{"compound": "stishovite (SiO2)", "space_group": "P42/mnm", "system": "N substituting for O, 1 in 16", "method": "r2SCAN+rVV10", "ΔE_sub [eV]": 4.7}
{"compound": "W2MoS3Se3", "system": "substitutional I impurity at the Se site (site 3 of 3) in a sheet, 11.1% I", "method": "PBE0@PBE", "remark": "doubtful", "electron affinity χ [eV]": 3.0}
{"compound": "rhombohedral copper chromium disulfide", "space_group": "R3m", "system": "neutral Cr vacancy, under +3% of biaxial strain in the (0001) plane, 28-atom cell", "method": "DFT (r2SCAN)", "remark": "doubtful: the moment doesn't fit the electron count, so bands are partly filled on this k-mesh", "total spin magnetic moment of the cell [Bohr magnetons]": 15.15, "largest local magnetic moment (spin contribution) [Bohr magnetons]": 2.959}
{"compound": "famatinite (Cu3SbS4)", "system": "neutral antisite Cu on the S sublattice, 32-atom cell", "method": "DFT (r2SCAN)", "average outward breathing displacement of the defect's nearest neighbours [angstrom]": 0.210, "max. displacement of host atoms [angstrom]": 0.407}
{"compound": "trigonal In2AsSb", "space_group": "P3m1", "system": "(11-20) face, 8.9 Å film", "method": "hybrid DFT (HSE06)", "electron affinity χ [eV]": 3.8}
{"compound": "HfTiN", "space_group": "Cmmm", "system": "(010) surface, 15.0 Å film", "method": "DFT (PBE)", "remark": "doubtful: it includes the strain energy of another functional's geometry", "γ_surf [J m⁻²]": 2.6}
{"compound": "orthorhombic tantala", "space_group": "Cmmm", "method": "vdW-DF2", "atomic volume [Å^3/atom]": 15, "measured": "Ta2O5 (Pmmm): volume 12.73 Å³/atom (diffraction)"}
{"compound": "trigonal Pt2Se3Te", "space_group": "P-3m1", "system": "neutral Se self-interstitial, 36-atom cell", "method": "PBE+D3(BJ)", "max. displacement of host atoms [angstrom]": 0.689}
{"compound": "triclinic MgH2WO5", "space_group": "P-1", "method": "DFT (PBEsol)", "remark": "doubtful", "average electron effective mass [m_0]": 3.62}
{"compound": "rhombohedral Co3Ge2SeS", "space_group": "R3m", "method": "DFT (r2SCAN)", "electronic density of states near the Fermi level (within about 0.4 eV) [states/eV per atom]": 0.539}
{"compound": "GaBP2", "space_group": "P3m1", "system": "(11-20) surface, 3.5 Å film", "method": "SCAN", "IP [eV]": 5.8}
{"compound": "InSn", "system": "(010)-oriented film, about 10 Å thick ({110} on the underlying cubic axes), with Tl for the outermost In", "method": "DFT (PBEsol)", "work function [eV]": 3.8}
{"compound": "As4S3Se3", "system": "neutral S vacancy (site 2 of 3) in a sheet, 30-atom cell", "method": "hybrid DFT (HSE06)", "remark": "doubtful", "IP [eV]": 5.5}
{"compound": "CaCdS2O8", "space_group": "Amm2", "system": "(010) surface, 6.9 Å film", "method": "revPBE+D3", "remark": "doubtful: it includes the strain energy of another functional's geometry", "γ_surf [J m⁻²]": 0.5}
{"compound": "L11 NiCu", "space_group": "R-3m", "system": "(11-20) surface, 3.7 Å film", "method": "DFT-LDA", "work function [eV]": 4.9}
{"compound": "tetragonal Zr3Ga2", "space_group": "P4/mbm", "method": "DFT (PBEsol)", "atomic volume [Å^3/atom]": 19, "measured": "volume 19.94 Å³/atom (diffraction)"}
{"compound": "rhombohedral TiTaC2", "space_group": "R-3m", "system": "substitutional S impurity at the C site, 7.14% S", "method": "DFT (PBEsol)", "electronic density of states near the Fermi level (within about 0.4 eV) [states/eV per atom]": 0.309}
{"compound": "3R-MoSSe", "space_group": "R3m", "system": "sheet, 1 layer", "method": "optB86b-vdW", "remark": "doubtful", "IP [eV]": 6.2}
{"compound": "In2Ga2ScAlN6", "space_group": "P1", "method": "DFT-LDA", "enthalpy of formation [eV atom⁻¹]": -0.9}
{"compound": "trigonal Ta2TiC3", "space_group": "P-3m1", "system": "(10-10) face, 10.8 Å film", "method": "DFT (PBEsol)", "electronic density of states near the Fermi level (within about 0.2 eV) [states/eV per atom]": 0.303}
{"compound": "monoclinic Li2SiGeTa2O10", "space_group": "C2", "method": "DFT (PBEsol)", "average electron effective mass [m_0]": 1.09}
{"compound": "wurtzite indium phosphide", "space_group": "P63mc", "system": "(10-10) face, 14.4 Å film", "method": "Vashishta (force field)", "γ_surf [J m⁻²]": 0.5, "measured": "InP (F-43m): surface energy 0.86 J/m² (single crystal, (110) face, indentation bend fracture)"}
{"compound": "VSnSeS3", "system": "nanosheet", "method": "DFT (PBE)", "electron spin polarization in an energy window around E_F [%]": 46.11, "largest local magnetic moment (spin contribution) [Bohr magnetons]": 0.761}
{"compound": "tetragonal CuAgIn2Se4", "space_group": "I-4", "method": "DFT-LDA", "arithmetic mean of the Voigt and Reuss shear moduli [GPa]": 19.46, "E_VRH [GPa]": 53.00, "mixing enthalpy with respect to I-42d CuInSe2 and I-42d AgInSe2 [meV atom⁻¹]": 2.273, "Voigt-Reuss-Hill Poisson ratio ν_VRH": 0.362, "speed of sound (longitudinal, polycrystalline) [km/s]": 3.896, "transverse acoustic velocity v_T in polycrystalline form [km/s]": 1.812}
{"compound": "rhombohedral VTaC2", "space_group": "R-3m", "system": "(10-10) face, 4.4 Å film", "method": "DFT (PBE)", "γ_surf [J m⁻²]": 3.5}
{"compound": "tetragonal Ca4P2O", "space_group": "I4/mmm", "system": "(100) face, 9.0 Å film", "method": "DFT (r2SCAN)", "electron affinity χ [eV]": 1.9}
{"compound": "rhombohedral Hg2STe", "space_group": "R3m", "method": "AM05", "enthalpy of formation [eV atom⁻¹]": -0.2}
{"compound": "hexagonal WSSe", "space_group": "P-6m2", "system": "neutral S self-interstitial, 36-atom cell", "method": "DFT (PBE)", "theoretical widest gap in the density of states around E_F [eV]": 0.435, "theoretical occupied-unoccupied gap [eV]": 0.435, "measured": "WSSe (P3m1): optical gap 1.84 eV (film, 1 layer, photoluminescence band centre)"}
{"compound": "zircon-type lanthanum phosphate", "method": "DFT (PBEsol)", "atomic volume [Å^3/atom]": 14, "measured": "LaPO4 (P21/c): volume 12.74 Å³/atom (diffraction)"}
{"compound": "orthorhombic La2Co3", "space_group": "Cmce", "system": "substitutional Fe impurity at the Co site (site 1 of 2), 16.7% Fe", "method": "DFT (PBEsol)", "electronic density of states near the Fermi level (within about 0.4 eV) [states/eV per atom]": 1.089, "electron spin polarization in an energy window around E_F [%]": -30.59, "total spin magnetic moment of the cell [Bohr magnetons]": 4.28, "largest local magnetic moment (spin contribution) [Bohr magnetons]": 1.760}
{"compound": "B20 CoGe", "space_group": "P213", "system": "(001) surface, 6.9 Å film", "method": "DFT (PBE)", "largest local magnetic moment (spin contribution) [Bohr magnetons]": 0.490}
{"compound": "aluminum nitride", "system": "nanosheet", "method": "DFT-LDA", "highest phonon frequency at q = 0 for the cell used in the calculation [cm^-1]": 893.1}